Simulation summary

ordered Ga₀.₃₇₅Al₀.₆₂₅P₀.₆₂₅As₀.₃₇₅ [Cm], neutral P vacancy defect (site 4 of 5), vs. pure elements, 32 atoms/cell by PBEsol => formation enthalpy 3.9 eV
Au2BrI [P42cm], sheet, 2 layers by rVV10 (remark: doubtful) => CBM depth below vacuum 3.4 eV
monocalcium aluminate [P2₁/m], Bi substitutional on Ca, site fraction 1/4 by HSE06 (remark: doubtful) => maximum local spin moment 0.193 μ_B
LaBiO₃(101̄1) [R3̄], film thickness 10.2 Å by HSE03 => calculated energy band gap 3.5 eV
Pd2CuSn [Pmmm], neutral H interstitial, 32-atom cell, from the pure elements by PBEsol => formation enthalpy -0.1 eV
In₃Se₂S₂ [Imma] by PET-MAD-S 1.6 (machine-learned potential) => Debye temperature derived from elastic moduli 194.8 K
rock-salt NaCl [Fm-3m], (001) surface, 5.6 Å film by r2SCAN (remark: doubtful) => mean nearest-neighbour (NN) spacing 2.752 Å, min. internuclear distance 2.752 Å
A15 Ti₃Pt by r2SCAN => average DOS within approximately ±0.4 eV of the Fermi level 1.164 states/eV per atom
Ag₅In₂Sn₂(010) [P1̄], film thickness 10.1 Å by HSE06 => calculated energy band gap 0.0 eV
Na4LiI5 [Immm], (100) surface, 4.4 Å film by HSE06 => ionization potential (IP) 6.6 eV
ordered Cd₀.₅Hg₀.₅Se₀.₅Te₀.₅ [P3m1], neutral Hg antisite on the Te site (next to 3 Cd and 1 Hg), vs. pure elements, 32 atoms/cell by MACE-MPA-0 (machine-learned potential) => formation enthalpy 1.7 eV
TaSn4S5Se5 [Cm], sheet, 1 layer by SG4 => average DOS within approximately ±0.2 eV of the Fermi level 0.112 states/eV per atom
Co₇Ge₄ [P6̄m2] by r2SCAN => average DOS within approximately ±0.4 eV of the Fermi level 0.896 states/eV per atom, spin polarization near EF -46.86 %, maximum local spin moment 1.616 μ_B
CuPbAsS3 [Pmn21], neutral H interstitial, 24-atom cell by r2SCAN => total spin magnetic moment of the cell 1 μ_B, maximum local spin moment 0.310 μ_B
ordered InSe₀.₅S₀.₅ [Pmn2₁] by PBEsol (remark: doubtful: it relaxed to a cell whose proportions differ from the given one's by over 8%) => me* 0.20 mₑ
lithium orthotantalate [C2/m] by revPBE0 => calculated largest Eg near the Fermi energy 5.004 eV, calculated occupied-unoccupied gap 5.004 eV; vs measured: Li3TaO4 (alloy, Fm-3m): band gap = 4.65 eV
CoC₄N₂H₄Cl₂ [Cmmm], two-dimensional crystal, layer count 2 by rVV10 (remark: doubtful) => energy of cleavage 0.3 J/m2
Sn₅Ge₃Si₄ [Pm], neutral Sn vacancy defect (site 2 of 5), vs. pure elements, 24 atoms/cell by PBEsol => formation enthalpy 1.5 eV
BaNiGa₃ [I4mm] by HSE06 => average DOS within approximately ±0.2 eV of the Fermi level 0.443 states/eV per atom
Bi2S3O12 [C2/c] by r²SCAN+D3(BJ)-ATM => formation energy -1.5 eV atom⁻¹; vs measured: Bi2S3O12 (phase not stated): formation enthalpy = -607.1 kcal/mol (298 K)
ordered AlP₀.₇₅As₀.₂₅ [Amm2], neutral P self-interstitial, vs. pure elements, 32 atoms/cell by vdW-DF-C09 (remark: doubtful: it includes the strain energy of another functional's geometry) => formation enthalpy 3.4 eV
vanadium monoxide [P4/nmm], neutral interstitial H, supercell size: 32 atoms by vdW-DF2 (remark: doubtful: the cells may differ in a second way, such as a distortion that only some of them made, so their differences needn't come from the stated change) => average DOS within approximately ±0.4 eV of the Fermi level 0.547 states/eV per atom
V₃NiPt [Cmcm] by r2SCAN => theoretical density 10.39 g cm⁻³, mean nearest-neighbour (NN) spacing 2.574 Å, unit-cell parameter a 3.643 Å, b lattice parameter 19.61 Å, cell parameter along the c axis 3.639 Å, mean interatomic distance between nickel and its 12 nearest neighbouring atoms 2.630 Å
Sc3InGaN5 [Imm2], (010) surface, 6.8 Å film by MS0 => ionization potential (IP) 4.0 eV
Bi2STeI2 [Pm] by rVV10 => Hill shear modulus 9.38 GPa, VRH-averaged elastic modulus E 24.39 GPa, Poisson's ratio (Voigt–Reuss–Hill average) 0.300
RhNi₃, (100)-cut slab, film thickness ca. 8 Å, {0001} surface in the underlying hexagonal setting, Pd substitution at the outermost Ni positions by PBEsol => work function φ 5.4 eV
Sc₂Cu₂Si₃ [P2₁/m], neutral Cu antisite on the Sc site (9-fold site), vs. pure elements, 28 atoms/cell by r²SCAN+D3(BJ) => formation enthalpy 3.6 eV
Y₈SbAs₃Te₄ [R3̄m], neutral interstitial H, supercell size: 32 atoms by PBEsol => average DOS within approximately ±0.4 eV of the Fermi level 0.345 states/eV per atom
Ru₃PtGeSi₃(110) [P4mm], film thickness 10.6 Å by HSE06 (remark: doubtful) => average DOS within approximately ±0.2 eV of the Fermi level 0.219 states/eV per atom
ordered LiTaSe₁.₅S₀.₅ [P3m1], As substitutional on Se (site 3 of 3), site fraction 1/12 by PBEsol => calculated largest Eg near the Fermi energy 0.594 eV, calculated occupied-unoccupied gap 0.000 eV
Li₂TaO₃(010) [C2/m], film thickness 8.8 Å by TASK => CBM depth below vacuum 1.8 eV
CaIrNiP₂ [I4̄m2], As substitutional on P, site fraction 1/10 by r²SCAN+rVV10+SOC => average DOS within approximately ±0.4 eV of the Fermi level 0.504 states/eV per atom